DFT results

* Hf₂ZrTi₃N₆ (C2/m), -0.8% [100] uniaxial strain: r²SCAN unit-cell edge length a 5.368 Å, unit cell dimension b 9.388 Å, unit cell dimension c 5.370 Å, volumetric mass density 8.802 g/cm3, nearest-neighbor distance averaged over all atoms 2.167 Å, shortest Hf nearest-neighbour distance 2.218 Å
* Y₃N₂ (C2/m): r²SCAN unit-cell edge length a 6.050 Å, unit cell dimension b 3.494 Å, unit cell dimension c 8.714 Å, volumetric mass density 5.315 g/cm3, nearest-neighbor distance averaged over all atoms 2.395 Å, mean bond length at the Y site for 3-fold coordination 2.411 Å
* Ba₂Mn₃As₂O₂ (I4̄m2): r²SCAN unit-cell edge length a 4.207 Å, unit cell dimension c 19.96 Å, volumetric mass density 5.838 g/cm3, nearest-neighbor distance averaged over all atoms 2.453 Å
* MgCd₂HgSeTe₃ (Cm): HSE06 unit-cell edge length a 16.84 Å, unit cell dimension b 4.560 Å, unit cell dimension c 7.852 Å, volumetric mass density 5.678 g/cm3, nearest-neighbor distance averaged over all atoms 2.736 Å, angle between the a and c axes of the conventional cell 117.8 degrees
* Sc₂SbBi (P6₃/mmc), under an applied pressure of 1.5 GPa: r²SCAN unit-cell edge length a 4.177 Å, unit cell dimension c 13.74 Å, volumetric mass density 6.730 g/cm3, nearest-neighbor distance averaged over all atoms 2.940 Å, average distance from the Sb site to its 6 nearest neighbors 2.919 Å
* Rb₃CdH₅ (I4/mcm), biaxially strained by +2.4% in the (001) plane: r²SCAN unit-cell edge length a 8.150 Å, unit cell dimension c 11.94 Å, volumetric mass density 3.130 g/cm3, nearest-neighbor distance averaged over all atoms 2.325 Å, shortest Rb nearest-neighbour distance 2.904 Å, d_max from Rb to its first coordination shell 3.391 Å
* Y₂InN (P6₃/mmc): r²SCAN unit-cell edge length a 3.534 Å, unit cell dimension c 15.70 Å, volumetric mass density 5.995 g/cm3, nearest-neighbor distance averaged over all atoms 2.652 Å
* VZn2Ga (P4/mmm): r²SCAN unit-cell edge length a 3.755 Å, unit cell dimension c 3.883 Å, volumetric mass density 7.626 g/cm3, nearest-neighbor distance averaged over all atoms 2.655 Å
* La2HfZrO7 (Cm): r²SCAN unit-cell edge length a 7.156 Å, unit cell dimension b 10.07 Å, unit cell dimension c 5.637 Å, volumetric mass density 5.487 g/cm3, nearest-neighbor distance averaged over all atoms 2.050 Å, angle between the a and c axes of the conventional cell 100.7 degrees
* Cu₂ZnSiS₂Se₂ (Fmm2): HSE06 unit-cell edge length a 7.564 Å, unit cell dimension b 7.696 Å, unit cell dimension c 10.90 Å, volumetric mass density 4.632 g/cm3, nearest-neighbor distance averaged over all atoms 2.257 Å, shortest Si nearest-neighbour distance 2.160 Å
* Al5P4As (Imm2): r²SCAN unit-cell edge length a 3.898 Å, unit cell dimension b 19.49 Å, unit cell dimension c 5.510 Å, volumetric mass density 2.647 g/cm3, nearest-neighbor distance averaged over all atoms 2.377 Å, shortest Al nearest-neighbour distance 2.368 Å
* zinc-blende magnesium telluride: r²SCAN unit-cell edge length a 6.465 Å, volumetric mass density 3.733 g/cm3, nearest-neighbor distance averaged over all atoms 2.800 Å, shortest Mg nearest-neighbour distance 2.800 Å, d_max from Mg to its first coordination shell 2.800 Å; vs experiment: a = 6.42 Å (zincblende); MgTe (wurtzite, P63mc): density = 3.85 g/cm³
* CaBi₂TiO₆ (R3): r²SCAN unit-cell edge length a 5.793 Å, unit cell dimension c 14.54 Å, volumetric mass density 7.095 g/cm3, nearest-neighbor distance averaged over all atoms 2.073 Å, mean bond length at the Bi site for 3-fold coordination 2.286 Å
* RbMgH2F (P4/mmm): r²SCAN unit-cell edge length a 4.077 Å, unit cell dimension c 4.098 Å, volumetric mass density 3.188 g/cm3, nearest-neighbor distance averaged over all atoms 2.210 Å, shortest F nearest-neighbour distance 2.049 Å, d_max from F to its first coordination shell 2.049 Å
* MgInBr₃ (Pm3̄m): r²SCAN unit-cell edge length a 5.284 Å, volumetric mass density 4.263 g/cm3, nearest-neighbor distance averaged over all atoms 2.861 Å, mean bond length at the Br site for 2-fold coordination 2.642 Å
* Pt₂Ge₂TeS (P2₁), under an applied pressure of 20 GPa: r²SCAN unit-cell edge length a 5.888 Å, unit cell dimension b 5.886 Å, unit cell dimension c 5.895 Å, volumetric mass density 11.31 g/cm3, nearest-neighbor distance averaged over all atoms 2.388 Å, shortest Te nearest-neighbour distance 2.506 Å
* AlB2N3 (P3m1), at 5 GPa: r²SCAN unit-cell edge length a 2.736 Å, unit cell dimension c 6.732 Å, volumetric mass density 3.448 g/cm3, nearest-neighbor distance averaged over all atoms 1.586 Å, shortest B nearest-neighbour distance 1.516 Å, d_max from B to its first coordination shell 1.666 Å
* ScZnRhO₄ (Imma): HSE06 unit-cell edge length a 6.104 Å, unit cell dimension b 6.153 Å, unit cell dimension c 8.436 Å, volumetric mass density 5.813 g/cm3, nearest-neighbor distance averaged over all atoms 2.009 Å, mean bond length at the Sc site for 6-fold coordination 2.092 Å
* MgTiIrAl (F4̄3m): r²SCAN unit-cell edge length a 6.214 Å, volumetric mass density 8.066 g/cm3, nearest-neighbor distance averaged over all atoms 2.691 Å
* Ag₂P (Fm3̄m): r²SCAN unit-cell edge length a 6.056 Å, volumetric mass density 7.377 g/cm3, nearest-neighbor distance averaged over all atoms 2.622 Å, mean bond length at the Ag site for 4-fold coordination 2.622 Å
* LaAgGa₂Al (I4̄m2): PBEsol unit-cell edge length a 4.251 Å, unit cell dimension c 11.00 Å, volumetric mass density 6.903 g/cm3, nearest-neighbor distance averaged over all atoms 2.681 Å
* Li3SbS4 (P-43m): r²SCAN unit-cell edge length a 5.574 Å, volumetric mass density 2.596 g/cm3, nearest-neighbor distance averaged over all atoms 2.384 Å, shortest Sb nearest-neighbour distance 2.354 Å, d_max from Sb to its first coordination shell 2.354 Å
* Pd₂CuZn (Cmmm): PBEsol unit-cell edge length a 4.228 Å, unit cell dimension b 4.235 Å, unit cell dimension c 5.933 Å, volumetric mass density 10.68 g/cm3, nearest-neighbor distance averaged over all atoms 2.582 Å, mean bond length at the Cu site for 12-fold coordination 2.715 Å
* Ga2TeS (R3m): PBEsol unit-cell edge length a 3.816 Å, unit cell dimension c 20.17 Å, volumetric mass density 5.858 g/cm3, nearest-neighbor distance averaged over all atoms 2.692 Å
* HfRuNiSi2 (I-4m2): PBEsol unit-cell edge length a 3.785 Å, unit cell dimension c 9.856 Å, volumetric mass density 9.276 g/cm3, nearest-neighbor distance averaged over all atoms 2.424 Å
* La2O2Se (I4/mmm), -1% biaxial strain in the (001) plane: r²SCAN unit-cell edge length a 3.980 Å, unit cell dimension c 12.84 Å, volumetric mass density 6.350 g/cm3, nearest-neighbor distance averaged over all atoms 2.569 Å, shortest Se nearest-neighbour distance 3.424 Å, d_max from Se to its first coordination shell 4.469 Å
* Ta2NbN3 (Ima2): r²SCAN unit-cell edge length a 5.822 Å, unit cell dimension b 9.024 Å, unit cell dimension c 5.212 Å, volumetric mass density 12.05 g/cm3, nearest-neighbor distance averaged over all atoms 2.079 Å
* Pd₂AuZn₃ (P4/mmm): r²SCAN unit-cell edge length a 2.950 Å, unit cell dimension c 10.01 Å, volumetric mass density 11.55 g/cm3, nearest-neighbor distance averaged over all atoms 2.652 Å, shortest Au nearest-neighbour distance 2.749 Å, d_max from Au to its first coordination shell 2.950 Å
* LiYPdSn (F4̄3m): r²SCAN unit-cell edge length a 6.715 Å, volumetric mass density 7.040 g/cm3, nearest-neighbor distance averaged over all atoms 2.908 Å
* Lu2PdAg (P4/mmm), +1% uniaxial strain along [110]: r²SCAN unit-cell edge length a 3.476 Å, unit cell dimension c 6.983 Å, volumetric mass density 11.10 g/cm3, nearest-neighbor distance averaged over all atoms 2.982 Å, shortest Pd nearest-neighbour distance 2.961 Å, d_max from Pd to its first coordination shell 2.987 Å
* GaAlP2 (P-4m2), -0.8% biaxial strain in the (110) plane: r²SCAN unit-cell edge length a 3.863 Å, unit cell dimension c 10.82 Å, volumetric mass density 3.263 g/cm3, nearest-neighbor distance averaged over all atoms 2.357 Å, shortest Ga nearest-neighbour distance 2.355 Å, d_max from Ga to its first coordination shell 2.359 Å
* chalcostibite copper antimony disulphide (Pnma), -1% [001] uniaxial strain: r²SCAN unit-cell edge length a 6.092 Å, unit cell dimension b 3.804 Å, unit cell dimension c 14.41 Å, volumetric mass density 4.960 g/cm3, nearest-neighbor distance averaged over all atoms 2.328 Å, shortest Sb nearest-neighbour distance 2.442 Å; vs experiment: CuSbS2 (Pnma): a = 6.018, b = 3.796, c = 14.495 Å (diffraction, on the paper's own axes); unstrained CuSbS2 (chalcostibite, Pnma): density = 5.01 g/cm³ (calculated from X-ray cell)